First-principles data

compound	space group	system	experimental value	method	remark	result
AgSbF$_{4}$	P4/mmm	-	-	LDA	-	average volume per atom 14 Å³ per atom
CaScSb2	I4/mmm	+2.4% biaxial strain in the (001) plane	-	PBEsol	-	mean density of states in a window of roughly ±0.2 eV centred on E$_{F}$ 0.719 states/eV per atom; average in-plane normal stress (+ tensile, − compressive) 2.097 GPa
La$_{4}$N$_{2}$O$_{3}$	C2/m	biaxial ε$_{∥}$ = +2.4%, (001) plane	-	HSE06	-	longest N–X distance (X = first-shell neighbor) 2.368 Å; out-of-plane strain normal to (001) -2.234 %
Tl$_{2}$Te$_{5}$	C2/m	-	-	r2SCAN	-	mean density of states in a window of roughly ±0.2 eV centred on E$_{F}$ 0.047 states/eV per atom
C32H34N2O2S2	P-1	-	-	PBEsol+D3(BJ)	doubtful: the cell isn't fully relaxed	harmonic mean of the directional hole effective masses 8.236 mₑ
tetragonal CeCu2Si2	I4/mmm	12 GPa	-	PBEsol	without LO-TO splitting	highest Γ-point phonon frequency 497 cm-1
TiMo$_{3}$	Fm$\bar{3}$m	-	-	vdW-DF3-opt2	-	average volume per atom 15 Å³ per atom
FePd2Ni5	I4/mmm	at 6 GPa	-	SOGGA	-	mean density of states in a window of roughly ±0.2 eV centred on E$_{F}$ 0.908 states/eV per atom; spin polarisation of the electronic states near the Fermi level -55.46 %; largest on-site spin moment 2.798 μB; magneto-crystalline anisotropy energy per atom (positive values indicate an easy axis) -0.041 meV atom⁻¹; magnetocrystalline anisotropy energy density (positive for an easy axis) -0.587 MJ/m³; μ$_{orb}$ of the most magnetic element 0.048 μB
FeCo2Sn	P4/mmm	+0.8% biaxial strain in the (001) plane	FeCo2Sn (Fm-3m): saturation moment per atom = 1.295 μB (film, 5 K, magnetometry)	optPBE-vdW	-	net magnetization 1.4 Bohr magnetons per atom
Au2CuBi	Fm-3m	-	-	PET-MAD-S 1.6 (machine-learned potential)	-	single-crystal elastic constant C11 75.85 GPa; single-crystal elastic constant C12 99.47 GPa; single-crystal elastic constant C44 -74.95 GPa
TiBi2ScO6	R3	-	-	r2SCAN	-	formation energy from the elements -2.3 eV per atom
Li$_{2}$MgCdF$_{6}$	P4/mmm	-	-	r2SCAN+D3(BJ)	-	formation energy from the elements -2.8 eV per atom
Li$_{4}$CdN$_{2}$	C2/m	-	-	r2SCAN+D4	-	formation energy from the elements -0.4 eV per atom
TaWS$_{3}$Se	P3m1	-	-	r2SCAN+D3(BJ)	-	ρ 7.735 g/cm^3; ⟨d$_{NN}$⟩ 2.455 Å; a 3.277 Å; lattice constant c 24.92 Å; avg. NN distance at the Ta site (6 neighbors) 2.455 Å
Ca2CoPt3	R-3m	-	-	PBEsol+SOC	not the ground state	mean density of states in a window of roughly ±0.2 eV centred on E$_{F}$ 0.920 states/eV per atom; largest on-site spin moment 1.513 μB; largest magnitude of the atomic orbital moment μ$_{L}$ 0.214 μB
CaCoNiGe$_{2}$	P4$_{2}$/mmc	-	-	WC	-	mean density of states in a window of roughly ±0.2 eV centred on E$_{F}$ 0.668 states/eV per atom; spin polarisation of the electronic states near the Fermi level -3.31 %; largest on-site spin moment 0.570 μB
Al$_{2}$MoC$_{2}$	P$\bar{6}$m2	-	-	r2SCAN	-	mean density of states in a window of roughly ±0.2 eV centred on E$_{F}$ 0.378 states/eV per atom
Mg$_{2}$SnO$_{4}$	C2/m	-	-	HSE06	doubtful: it includes the strain energy of another functional's geometry	formation energy from the elements -2.3 eV per atom
FeNi$_{9}$Zn$_{2}$	P4/mmm	-3% biaxial strain parallel to (001), zero out-of-plane strain	-	PET-OMat-S (machine-learned potential)	-	strain-induced change in total energy 26.62 meV atom⁻¹; average in-plane normal stress (+ tensile, − compressive) -13.54 GPa
LiAgInTaTe$_{4}$	P222	-	-	PET-OMAD-S (machine-learned potential)	-	frequency of the lowest Γ-point optical mode (negative values denote imaginary frequencies) 18.77 cm-1
Rh$_{7}$Al	Fm$\bar{3}$m	-	-	N12	-	average volume per atom 14 Å³ per atom
Ru4Cu3Ag2	Imm2	at 6 GPa	-	r2SCAN	-	a 3.829 Å; lattice constant b 7.995 Å; lattice constant c 7.848 Å; ρ 11.21 g/cm^3; ⟨d$_{NN}$⟩ 2.566 Å; minimum distance from Ag to its nearest neighbors 2.541 Å
Nb$_{2}$MoReS$_{8}$	P3m1	-	-	rVV10	doubtful: the cells may be in different spin or electronic states, so their differences needn't come from the stated change	net magnetization 0.0 Bohr magnetons per atom
C$_{2}$H$_{2}$BClF$_{3}$N	P$\bar{1}$	at p = 0.5 GPa	-	LDA	doubtful	harmonic mean of the directional hole effective masses 4.397 mₑ
ScInAl2O6	P-3m1	-	-	LDA	-	electron band mass 0.44 mₑ
VAu$_{2}$	Cmcm	+3.6% biaxial strain parallel to (010), zero out-of-plane strain	-	HSE06	doubtful: the result may have an error that comes from the set-up or the analysis	largest on-site spin moment 2.593 μB
InGa$_{2}$TeSe$_{2}$	P3m1	at p = 1.5 GPa	-	M06-HF	-	calculated energy gap 5.3 eV
La$_{8}$Pt$_{2}$Se$_{2}$TeS$_{3}$	C2/m	biaxial ε$_{∥}$ = -0.75%, (100) plane	-	r2SCAN	-	longest Se–X distance (X = first-shell neighbor) 3.102 Å; out-of-plane strain normal to (100) 0.407 %
C$_{3}$S$_{8}$	P$\bar{1}$	at p = 1.5 GPa	C3S8 (P-1): a = 4.42, b = 9.136, c = 11.762 Å (X-ray diffraction, on the paper's own axes)	r2SCAN+D3(BJ)	-	a 4.151 Å; lattice constant b 8.981 Å; lattice constant c 11.44 Å; ρ 2.351 g/cm^3; ⟨d$_{NN}$⟩ 1.742 Å; minimum distance from C to its nearest neighbors 1.364 Å
La12PdAuIn4	P-62m	-1.5% biaxial strain in the (0001) plane	-	r2SCAN	doubtful	strain-induced change in total energy 2.362 meV atom⁻¹
NiAs-type MgS	P6$_{3}$/mmc	-	MgS (Fm-3m): volume = 17.61 Å³/atom (diffraction)	LDA	-	average volume per atom 17 Å³ per atom
IrPd$_{2}$AgO$_{6}$	R3	-	-	vdW-DF-cx	doubtful: it includes the strain energy of another functional's geometry	formation energy from the elements -0.6 eV per atom